At the DSH level, CBr2Se4 (space group Pna21, orthorhombic) (+0.75% uniaxial strain along [010]) shows a computed smallest direct gap of 3.133 eV.
According to vdW-DF2, Y2ScAlN4 (space group I-4m2, tetragonal) has a computed smallest direct gap of 0.600 eV.
According to mBEEF, GeCl3 (space group R-3, rhombohedral) (at 4 GPa) has a computed smallest direct gap of 4.238 eV.
According to HSE06, W2RuCo2Si4 (space group P3m1) has a computed smallest direct gap of 1.195 eV and a hole mass (harmonic mean over directions) of 0.829 m_e.
According to r²SCAN, YHfNO2 (space group I212121, orthorhombic) has a computed smallest direct gap of 3.451 eV.
According to PBE0, W3MoO12 (space group I4mm, tetragonal) (+2% biaxial strain in the (110) plane) has a computed smallest direct gap of 2.136 eV.
According to HSE06, Cs4ZnCdSb2H2 (space group Pm, monoclinic) has a computed smallest direct gap of 1.914 eV.
At the HSE06 level, Pt8SeS7 (space group P1, triclinic) (+0.8% uniaxial strain along [010]) shows a computed smallest direct gap of 1.302 eV, an energy relative to the unstrained cell of 0.478 meV/atom and a uniaxial stress, positive in tension of 1.163 GPa.
At the HSE06 level, ScLiHfSe4 (space group Imma, orthorhombic) shows a computed smallest direct gap of 1.623 eV.
According to GW (G0W0 from r²SCAN), C10H10I2CdN6O2 (space group P-1, triclinic) has a computed smallest direct gap of 4.271 eV.
At the HSE06+D3(BJ) level, CF4 (space group Fdd2, orthorhombic) shows a computed smallest direct gap of 11.80 eV.
According to HSE06+D3(BJ), C26H26S2 (space group P-1, triclinic) (at 2 GPa) (remark: doubtful: the cell isn't fully relaxed) has a computed smallest direct gap of 3.006 eV and a hole mass (harmonic mean over directions) of 1.450 m_e.
At the HSE06+D3(BJ) level, ZrMo2O8 (space group C2/m) (+1.6% uniaxial strain along [001], other dimensions held) shows a computed smallest direct gap of 4.452 eV.
According to HSEsol, RbTlSc2Te4 (space group P-6m2) has a computed smallest direct gap of 1.813 eV and a hole mass (harmonic mean over directions) of 0.406 m_e.
At the WC level, LaSb2O4Cl (space group P4/mmm, tetragonal) shows a computed smallest direct gap of 1.499 eV.
According to TASK, urea (CH4N2O) has a computed smallest direct gap of 7.280 eV. Experiment gives it an optical gap of 6.18 eV (optical data).